Simulation summary

CaYAuGe (space group F-43m, no. 216) was studied in HISS, where its density of states within about 0.4 eV of the Fermi level equals 0.249 states/eV per atom.
the (11-20) TiNb<sub>3</sub>C<sub>2</sub>As<sub>2</sub> surface (space group P3m1, no. 156) (film thickness 4.9 Å) was studied in HSE06 hybrid DFT, where its computed band gap equals 0.00 eV.
Cu<sub>2</sub>SiTe<sub>3</sub> (space group Cc, no. 9) was studied in mBEEF (remark: doubtful: it includes the strain energy of another functional's geometry), where its formation energy equals -0.12 eV/atom.
O on the F site in rutile magnesium fluoride (dopant: O, 12.5%) was studied in GGA-PBEsol (remark: doubtful), where its computed widest gap near the Fermi level equals 4.655 eV. As measured, undoped MgF2 (P42/mnm) has a band gap of 12.4 eV (reflectance).